revPBE gives a 2D form of 3R-MoS2 (3-layer) (remark: doubtful) an ionization potential of 5.30 eV. Experiment gives MoS2 (2H monolayer, P63/mmc) an ionisation energy of 6.02 eV (monolayer, UPS).

WC predicts that a (1 1 1)-oriented vacancy-ordered double perovskite TiRb2Cl6 surface (11.8 Å thick film) has an ionization potential of 6.56 eV.